{"compound": "MgCu4P2", "space_group": "P42/mnm", "method": "DFT-PBEsol", "volume [Å3/atom]": 13.3}
{"compound": "TaMoRuCo4Rh", "space_group": "Amm2", "system": "-1.5% uniaxial strain along [100]", "method": "DFT-HSE06", "volume [Å3/atom]": 12.1}
{"compound": "Hf₃TaN", "space_group": "No. 221", "method": "r²SCAN+rVV10", "volume [Å3/atom]": 17.3}
{"compound": "CuHg₂InS₄", "space_group": "No. 8", "system": "(100) plane strained biaxially by -2.4%", "method": "vdW-DF-C09", "volume [Å3/atom]": 22.1}
{"compound": "BaAg₂GeSi", "space_group": "No. 107", "method": "PET-OMat-S (machine-learned potential)", "volume [Å3/atom]": 22.8}
{"compound": "Sn₂TiO₄", "space_group": "No. 135", "system": "+1.5% uniaxial deformation along [110]", "method": "PET-OMAD-S (machine-learned potential)", "volume [Å3/atom]": 15.2}
{"compound": "NiIn₄Ag", "space_group": "No. 123", "system": "(001) plane strained biaxially by +1%", "method": "DFT-r2SCAN", "volume [Å3/atom]": 20.8}
{"compound": "NpSn₃", "space_group": "No. 123", "system": "(100) plane strained biaxially by +0.5%", "method": "DFT-PBEsol", "volume [Å3/atom]": 24.0, "experiment": "unstrained NpSn3 (Pm-3m): volume = 24.77 Å³/atom (diffraction)"}